When rhombohedral Fe6InSi (R-3m) (ferromagnetic configuration) is calculated with PBEsol, the formation energy is -0.07 eV/atom. When monoclinic Hg4SSeTe2 (C2/m) is calculated with r²SCAN, the density is 9.547 g/cm³, the mean distance to the nearest neighbour is 2.873 Å, the lattice constant a is 13.91 Å, the lattice constant b is 4.137 Å, the lattice constant c is 7.171 Å and the β of the conventional cell is 99.85 °. When tetragonal Cs2TaOBr5 (I4mm) is calculated with PBEsol, the formation energy is -1.75 eV/atom. We ran PET-OMat-S (machine-learned potential) on hexagonal LaCuPb (P63mc) and found that its formation energy is -0.44 eV/atom. We ran LDA on monoclinic CrSeBr (C2/m) (with the lattice vectors of CrTeBr) and found that its largest spin moment on one atom is 3.476 μB. We ran PBEsol on AuAgIn2 (P3m1) (at 2 GPa) and found that its density of states within about 0.2 eV of the Fermi level is 0.333 states/eV per atom. When tetragonal Ti5Mo4Al (P4/mmm) is calculated with MACE-MPA-0 (machine-learned potential), the lowest optical phonon at the zone centre (negative if imaginary) is 21.71 cm⁻¹. We ran r²SCAN on Zr4Rh4SbAs3 (P-43m) (-2.25% uniaxial strain along [001]) and found that its hole mass (harmonic mean over directions) is 0.344 m_e, its energy relative to the unstrained cell is 4.761 meV/atom and its uniaxial stress, positive in tension is -3.514 GPa. When Co (P63/mmc) is measured, the ordered moment is 1.72 μB (for Co, 0 K, neutron diffraction). We ran LDA on hcp Co (P63/mmc) (spins 90° spiral) and found that its density of states within about 0.4 eV of the Fermi level is 1.907 states/eV per atom, its largest spin moment on one atom is 0.965 μB and its energy relative to the parallel start is 84.89 meV per Co atom. We ran PBEsol on Ir3Si (I4/mcm) (+1.5% biaxial strain in the (001) plane) and found that its density of states within about 0.2 eV of the Fermi level is 0.643 states/eV per atom, its energy relative to the unstrained cell is 9.306 meV/atom and its mean in-plane stress, positive in tension is 7.013 GPa. We ran r²SCAN on Ba2MgSeO6 (Fm-3m) (-1.2% biaxial strain in the (001) plane) and found that its calculated smallest direct gap is 1.460 eV. When monoclinic BeZnTe2 (Pm) (ordered Pm structure with 58% unlike-atom pairs) is calculated with LDA, the hole mass (harmonic mean over directions) is 0.336 m_e. When cubic CrGa12 (Im-3) is calculated with SevenNet-l3i5 (machine-learned potential), the bulk modulus is 57 GPa. When monoclinic ordered PbS0.75Te0.25 (C2/m) (+1.5% axial strain along [100] at fixed cross-section) is calculated with PBEsol, the energy relative to the unstrained cell is 1.491 meV/atom and the uniaxial stress, positive in tension is 1.210 GPa. Experimentally, Nd2O3 (P321) has a volume of 15.35 Å³/atom (diffraction). We ran PBEsol on trigonal Nd2O3 (P-3m1) (remark: doubtful: the cell may not be fully relaxed) and found that its volume is 14.5 Å³/atom. When cubic NbRu2Al (Pm-3m) is calculated with LDA (remark: doubtful: it includes the strain energy of another functional's geometry), the energy relative to the Fm-3m order is 59.77 meV/atom. We ran LDA on monoclinic Ga3B5N6Sb2 (Pm) (remark: doubtful: the cells may differ in a second way, such as a distortion that only some of them made, so their differences needn't come from the stated change) and found that its density of states within about 0.4 eV of the Fermi level is 0.130 states/eV per atom. We ran PET-OMAD-S (machine-learned potential) on monoclinic Lu2Sc3GaN6 (Pm) and found that its bulk modulus is 194 GPa. When trigonal TaSiGe (P3112) is calculated with HSE06, the formation energy is -0.39 eV/atom. When hexagonal Xe (P63/mmc) is calculated with r2SCAN+D3(BJ), the volume is 61.2 Å³/atom. When orthorhombic Cu3SbS4 (Amm2) (Imm2 ordered phase) is calculated with r²SCAN, the lattice constant a is 3.748 Å, the lattice constant b is 8.303 Å and the lattice constant c is 9.582 Å. When La6FeCoSn2 (I4mm) (-1% uniaxial strain along [100]) is calculated with PBEsol, the lattice constant c is 10.41 Å, the density is 7.083 g/cm³, the mean distance to the nearest neighbour is 2.782 Å, the shortest distance from Co to its first shell of neighbours is 2.598 Å, the longest distance from Co to its first shell of neighbours is 2.618 Å and the mean transverse strain is 0.283 %. When CoAg2 (I4/mmm) is calculated with PBEsol, the density is 10.37 g/cm³, the mean distance to the nearest neighbour is 2.691 Å, the lattice constant a is 2.721 Å, the lattice constant c is 11.88 Å and the mean distance from the Ag site to its 12 nearest neighbours is 2.773 Å. We ran PBEsol on tetragonal CaWO4 (I41/a) (remark: doubtful) and found that its hole mass (harmonic mean over directions) is 2.079 m_e.